First-principles data

| crystal | symmetry | case | theory | remark | IP [eV] | measured |
|---|---|---|---|---|---|---|
| Ge₂SSe | #11 | two-dimensional (2D) nanosheet, N = 2 layers | LDA | - | 4.6 | Ge2SSe (alloy, Pnma): ionisation energy = 5.6 eV (XPS) |
| (0001) 4H-germanium surface | - | 20.0-Å-thick slab passivated with hydrogen | LDA | - | 3.8 | - |
| (112̄0) In₂CS surface | #160 | film thickness 9.6 Å | WC | - | 4.7 | - |
| (100) β-NaFeO2-type zinc germanium nitride surface | - | film thickness 13.8 Å | HSE06@PBE | - | 6.4 | - |
| rock-salt MgS | Fm-3m | (001) surface, 10.4 Å film | PW91 | - | 5.6 | - |
| (001) calcium oxide surface | - | film thickness 14.5 Å | PBE | - | 4.1 | - |
| gray As | R-3m | sheet, 2 layers | HSE06 | - | 4.2 | - |
| MgGe₃O₄ | - | two-dimensional (2D) nanosheet | LDA | doubtful | 5.6 | - |